Simulation summary

Crystal  Symmetry  Method  Atomic volume [Å³ per atom]  experiment
Ag₅Al₃  C2/m  r²SCAN  16.5  -
La₄N₃F  Cmmm  r²SCAN  18.3  -
Cu₂MnO₄  I4₁/amd  r²SCAN+U  11.4  -
Zr₄RhPd₃  Pm  r²SCAN  18.8  -
low-temperature LaIr₂Si₂  -  r²SCAN  17.7  volume 17.18 Å³/atom (diffraction)
Y₂Rh₉B₆  P6/mmm  r²SCAN  13.5  -
Co2Ga  Pnma  r²SCAN  11.9  -
Na₂(SH)I  P2₁/m  r²SCAN  23.5  -
Mg₃Zr₂  R3̄m  r²SCAN  23.3  -
NdPd₂Si₂  I4/mmm  r²SCAN  17.7  -
Mg3Mn2Ga7  C2/c  r²SCAN  17.6  -
PuHfF₆  Fm3̄m  r²SCAN  22.2  -